Calculated properties

Calculations on AgPt(11-20) in P-6m2 (film thickness 8.4 Å) with PET-OMat-S (machine-learned potential) yield a surface formation energy of 1.37 J/m^2.
With GGA-PBE, we obtain for a (110) slab of clausthalite (PbSe) (film thickness 13.2 Å) an ionization potential (IP) of 4.68 eV.
Calculations on hcp Ru with WC yield a N(E) within ~0.2 eV of E_F of 0.808 states/eV per atom and an average Fermi velocity of 6.703 10⁵ m/s.
With rigid-ion Morse (force field), we obtain for SnTi2GeO8 in Immm a θ_D^el of 740.2 K.
With HSE, we obtain for Al2AsP in P-4m2 a calculated bandgap of 1.95 eV.
Calculations on a neutral Sc-on-In antisite in Sc2InAl2N5 in R3m (40-atom cell) with GGA-PBE yield an average outward breathing displacement of the defect's nearest neighbours of -0.039 Å and a greatest distance moved by any host atom of 0.055 Å.
With LDA, we obtain for Mg3CuAg4 in C222 a volume per atom of 16.0 Å^3/atom.
Calculations on Si2GeC in P-4m2 with GFN1-xTB (tight binding) yield a volume per atom of 16.3 Å^3/atom.
Calculations on a (111)-cut slab of Cr (film thickness ~11 Å) with GGA-PBEsol yield an electron work function of 4.21 eV.
Calculations on β-BeO(001) (film thickness 9.4 Å) with GGA-PBEsol yield an ionization potential (IP) of 6.99 eV.
Measurements on NiO (Fm-3m) find an ordered moment of 2.2 μB (for Ni, 300 K, magnetic X-ray scattering). Calculations on rock-salt NiO with GGA-PBE (remark: not the ground state) yield a N(E) within ~0.4 eV of E_F of 0.733 states/eV per atom, an electron spin polarization in an energy window around E_F of -15.46 % and a largest local magnetic moment (spin contribution) of 1.248 μ_B.
Calculations on CaHCl(11-20) in P63/mmc (film thickness 5.8 Å) with PW91 (remark: doubtful: it includes the strain energy of another functional's geometry) yield a surface formation energy of 0.62 J/m^2.
With GGA-PBE, we obtain for D019 Rh3Mo(0001) (film thickness 4.4 Å) a ⟨d_NN⟩ of 2.536 Å, a geometric slab thickness excluding atomic radii of 2.133 Å and a shortest interatomic contact of 2.536 Å.
As measured, AlN (P63mc) has an electron affinity of 1.9 eV. With RPBE, we obtain for the (11-20) surface of layered hexagonal AlN in P63/mmc (13.2 Å film) an EA of 2.35 eV.
Calculations on CdRb2I4 in I4/mmm with PET-MAD-S 1.6 (machine-learned potential) yield a Hill shear modulus of 3.81 GPa, a polycrystalline Young's modulus (Hill) of 10.41 GPa, a C11 of 28.97 GPa, a C12 of 1.45 GPa, a C13 of 7.03 GPa and a C33 of 26.25 GPa.
Calculations on Cd6SeSTe4 in P3 with BLYP yield an E_form of -0.58 eV/atom.